DFT results

Within DFT-HSE06, InNiF3 (Pm-3m) is found to have a calculated energy gap of 3.07 eV.
Within DFT-r2SCAN, trigonal V₂C (P-3m1) (remark: doubtful) is found to have a crystallographic density Dx of 5.848 g/cm³. When V2C (P-3m1) is measured, the density is 5.75 g/cm³ (Mo2C type, x-ray).
Within r2SCAN+rVV10, orthorhombic Nb₃VCr₂Co₂ (Cmcm) is found to have a cell volume per atom of 13.6 Å3/atom.
tetragonal NaLaTi₂O₆ (P4/mmm) ((100)-plane biaxial strain: -2%) was studied in DFT-PBEsol (remark: doubtful), where its average electron effective mass equals 0.59 m0.
monoclinic C₁₃H₉BrN₂O₂S (P2₁/c) was studied in r2SCAN+D3(BJ)-ATM, where its formation energy from the elements equals -0.11 eV per atom.
Within DFT-PBEsol, orthorhombic Co₄PtFe (Pmm2) is found to have a net spin moment of 1.61 μB/atom.
Within rev-vdW-DF2, monoclinic ordered Ac₂Si₀.₅Ge₀.₅I₂ (P2/m) ((001)-plane biaxial strain: +1.2%) is found to have a longest Ac–neighbour distance in the first coordination sphere of 3.420 angstrom and a strain perpendicular to the (001) plane of -1.007 %.
hexagonal YPdSi (P6₃/mmc) was studied in DFT (LDA), where its cell volume per atom equals 18.4 Å3/atom.
cubic Co₂CuSn (Fm-3m) was studied in DFT-r2SCAN, where its formation energy from the elements equals 0.21 eV per atom.
trigonal Hf₂Sn₃S₂Se₈ (P3m1) was studied in SevenNet-l3i5+D3(BJ) (machine-learned potential), where its formation energy from the elements equals -0.80 eV per atom.
Within PET-MAD-S 1.6 (machine-learned potential), rhombohedral CdSiCl₆ (R-3) is found to have a lowest optical phonon frequency at Γ (imaginary shown as negative) of 69.10 cm⁻¹.
Within MACE-MPA-0 (machine-learned potential), U3Os2NiAl3 (P-62m) (remark: without LO-TO splitting) is found to have an ω_max(Γ) of 325 cm⁻¹.
La4In5Se13 (Pbam) (on the lattice of La4In5S13) was studied in DFT-HSE06, where its calculated energy gap equals 0.00 eV.
orthorhombic Fe₁₁Si (Cmmm) (FM ordering) was studied in AM05, where its net spin moment equals 1.87 μB/atom.
Within PET-MAD-S 1.6 (machine-learned potential), trigonal PbSi₅C₃Ge₃ (P3m1) (remark: without LO-TO splitting) is found to have an ω_max(Γ) of 829 cm⁻¹.
Within LDA+U, monoclinic CuAg₂N (C2/m) is found to have a cell volume per atom of 12.7 Å3/atom.
tetragonal Rb₂BaIrO₄ (P-4m2) was studied in DFT-r2SCAN, where its average electron effective mass equals 2.28 m0.
tetragonal NbRhAl₅ (P4/mmm) was studied in PET-OMAD-S (machine-learned potential), where its formation energy from the elements equals -0.50 eV per atom.
CuFeBr2I2 (P1) (+1% biaxial strain in the (010) plane) was studied in PET-OMat-S (machine-learned potential), where its energy relative to the unstrained structure equals 0.336 meV atom⁻¹ and its mean in-plane normal stress in the tension-positive convention equals 0.149 GPa.
tetragonal NbRu₂Fe (P4/mmm) was studied in DFT-PBEsol, where its lowest optical phonon frequency at Γ (imaginary shown as negative) equals 132.0 cm⁻¹.
Within DFT-HSE06, triclinic NiAg₂Cu₂Ir₂ (P1) (ordered Cm structure with 46% unlike-atom pairs) (remark: doubtful: the average over energy may be far from the value at the Fermi level itself, and can even change the other way) is found to have a D(E) averaged from about 0.4 eV below to about 0.4 eV above EF of 0.544 states/eV per atom.
TiNi4Cu5 (P4/mmm) (on the lattice of TiNi4Al5) was studied in DFT-PBEsol, where its D(E) averaged from about 0.2 eV below to about 0.2 eV above EF equals 1.396 states/eV per atom and its largest local spin magnetic moment μ_spin equals 0.048 μB.
orthorhombic C₅H₁₀CdN₄O₄S₂ (P2₁2₁2₁) was studied in rVV10 (remark: doubtful: the cell isn't fully relaxed), where its average electron effective mass equals 3.24 m0.
triclinic C₁₈H₄I₄N₄S₄ (P-1) (pressure: 2 GPa) was studied in DFT (LDA), where its hole effective mass (harmonic mean over directions) equals 2.063 m0.
Within DFT-PBEsol, orthorhombic Zr₂CrMnCo₂ (Cmcm) (remark: doubtful) is found to have a net spin moment of 0.16 μB/atom.
Within PET-OMAD-S (machine-learned potential), ZrPdSn (Pnma) is found to have a VRH shear modulus G of 35.95 GPa, a Young's modulus (Voigt–Reuss–Hill average) of 98.21 GPa, a Hill-averaged Poisson ratio of 0.366, a polycrystalline longitudinal sound velocity of 4.314 km s⁻¹, an aggregate shear-wave velocity VS of 1.983 km s⁻¹ and a Debye temperature derived from elastic moduli of 248.6 K.
Within HSE06@PBE, pyrochlore KTaO₃ is found to have a calculated smallest valence-to-conduction band gap at the same k-point of 5.156 eV. When KTaO3 (Pm-3m) is measured, the smallest direct gap is 4.35 eV (single crystal, spectroscopic ellipsometry).
orthorhombic ordered Sr₀.₅Ca₁.₅IrAgN (Pmma) was studied in DFT-PBEsol, where its polycrystalline longitudinal sound velocity equals 4.502 km s⁻¹, its aggregate shear-wave velocity VS equals 2.505 km s⁻¹ and its Debye temperature derived from elastic moduli equals 308.7 K.
Within MGGAC, bismuthinite (Bi2S3) (Pnma) is found to have a calculated energy gap of 1.94 eV. When it is measured, the band gap is 1.3 eV (298 K).
Within DFT-r2SCAN, rhombohedral Ga₄B₃As₇ (R3) is found to have a formation energy from the elements of -0.19 eV per atom.
Within DFT-PBEsol, ZnGa2S2TeSe (P1) (-0.8% uniaxial strain along [001]) is found to have a median energy of optical excitations of 4.790 eV, an energy relative to the unstrained structure of 0.409 meV atom⁻¹ and a σ_uniaxial (tensile > 0) of -0.620 GPa.
scheelite-type CaWO₄ (+3% uniaxial deformation along [001]) was studied in evGW0@r2SCAN, where its calculated smallest valence-to-conduction band gap at the same k-point equals 6.699 eV.